zinc-blende BP (F-43m) (-3.6% uniaxial strain along [001]) was studied in PBEsol, where its cell volume per atom equals 11.3 A^3/atom. In experiments on unstrained BP (F-43m), the volume is 11.77 Å³/atom (diffraction).
Cl2 F2 La2 Se1 (No. 166) (+1.2% [1-100] uniaxial strain) was studied in rVV10 (remark: without LO-TO splitting), where its highest Γ-point phonon frequency equals 311 cm^-1.